According to PBEsol, the (110) surface plane of zinc-blende ZnTe (10.9 Å film) has an electron affinity of 3.7 eV. Experiment gives ZnTe (F-43m) an electron affinity of 3.53 eV.

At the LDA level, the (010) surface of HfTiN2 [C2/m] (4.6 Å film) shows a work function of 3.8 eV.

At the PBE level, the (110) surface plane of cubic gallium(III) arsenide (10.2 Å film) shows an ionization energy of 4.9 eV. In the lab, it shows an ionisation energy of 5.49 eV ((110) face, photothreshold).

According to PET-MAD-S 1.6 (machine-learned potential), neutral V_As in Ta5As4 [No. 87] (27-atom cell, As-rich) has a formation energy of 3.5 eV.

According to PBE, the (11-20) surface plane of ordered W0.5Mo0.5N [No. 156] (5.9 Å film) has an electron affinity of 4.1 eV.

According to PBEsol, the (100) surface of Mo2CoS4 [C2/m] (16.6 Å film) has a work function of 3.9 eV.

According to PBE, neutral Zr_Ba in Ba2ZrNbO6 [No. 225] (30-atom cell) has a mean outward shift of the defect site's first shell of neighbours of -0.035 Å and a largest shift of a host atom of 0.547 Å.

At the r2SCAN level, the (10-10) surface plane of Ta5NbN6 [No. 189] (4.5 Å film) shows a density of states within about 0.2 eV of the Fermi level of 0.843 states/eV per atom.

At the PW91 level, the (001) surface plane of WGeSi [No. 63] (11.5 Å film) (remark: doubtful: it includes the strain energy of another functional's geometry) shows a surface energy of 1.8 J/m².

At the LDA level, the (100) surface plane of ordered PtGe0.5Si0.5 [No. 51] (7.5 Å film) (remark: doubtful: it includes the strain energy of another functional's geometry) shows a surface energy of 1.1 J/m².

According to optB88-vdW, Ag substituting for Sn in SnSb2S2Te2 [R-3m] (25% Ag) has a density of states within about 0.4 eV of the Fermi level of 0.328 states/eV per atom.

At the PBEsol level, TiCo4Al [No. 216] shows a density of states within about 0.4 eV of the Fermi level of 1.292 states/eV per atom.

According to PBE, Pd_Ag in Ta6AuAg [No. 200] (1 in 4) (remark: doubtful) has a density of states within about 0.4 eV of the Fermi level of 1.057 states/eV per atom.

At the PBE level, the (110) surface plane of B2 ScRu [No. 221] (13.6 Å film) shows a surface energy of 1.8 J/m².

At the HSE06@PBE level, the (11-20) surface plane of ordered In0.5Al0.5Sb [No. 156] (4.5 Å film) shows an ionization energy of 5.5 eV.

At the PBE+D3(BJ) level, neutral V_Mo (next to 3 S and 3 Se) in ordered MoS1.5Se0.5 [No. 164] (36-atom cell) shows a computed gap between filled and empty levels of 0.000 eV.

According to LDA, N_S (site 1 of 3) in HfSSe [No. 8] (16.7% N) has a computed widest gap near the Fermi level of 0.661 eV and a computed gap between filled and empty levels of 0.000 eV.

At the optB88-vdW level, Te_Sb (next to 3 Al and 1 Ga) in Ga2AlAsSb2 [No. 156] (1 in 8) (remark: doubtful: it includes the strain energy of another functional's geometry) shows a substitution energy of 0.0 eV.

At the r2SCAN level, Se_Br in Li3Cl2Br [No. 12] (1 in 5) shows a computed widest gap near the Fermi level of 4.569 eV and a computed gap between filled and empty levels of 1.180 eV.

At the PBE level, ordered Cs4.5K1.5InAs3 [No. 6] (remark: doubtful) shows a hole mass (harmonic mean over directions) of 1.645 m_e.

At the rev-vdW-DF2 level, Br substituting for Se (site 5 of 5) in Ge8SSe7 [Pm] (14.3% Br) shows a lattice constant a of 4.259 Å, a lattice constant b of 7.716 Å, a lattice constant c of 11.18 Å, a mean distance from the doped site to its 3 nearest neighbours of 2.926 Å and a change in volume per atom of -1.380 %.

At the LDA level, Li2PdH4 [No. 139] shows a formation energy of -0.4 eV per atom.

According to PBEsol, the (11-20) surface plane of CoNiSi4 [No. 166] (5.7 Å film) has a work function of 4.9 eV.

At the PBE+D3(BJ) level, a two-dimensional crystal of ordered Bi2Te0.5S2.5 shows an ionization energy of 6.3 eV.

At the LDA level, a two-dimensional crystal of antimony sulfide shows an electron affinity of 5.0 eV.

According to r2SCAN+D3(BJ), ordered Sb2S1.5Se1.5 [No. 31] has a hole mass (harmonic mean over directions) of 0.972 m_e.

According to PBEsol, TiVMnCo [P4mm] has a volume of 12 Å³ per atom.

At the PBE+D3(BJ) level, a two-dimensional crystal of GeSSe [No. 10] (3 layers) shows a cleavage energy of 0.4 J/m².

According to LDA, the (11-20) surface plane of SiTiN2 [No. 166] (6.9 Å film) has a work function of 4.4 eV.

According to r2SCAN+D3(BJ), copper monoselenide [No. 129] has a computed band gap of 0.0 eV.

According to WC, a (110)-oriented film of zinc(II) selenide (about 12 Å thick, with Te for the outermost Se) has an electron affinity of 3.8 eV.

According to PBEsol, a two-dimensional crystal of boron nitride has an electron affinity of 1.3 eV.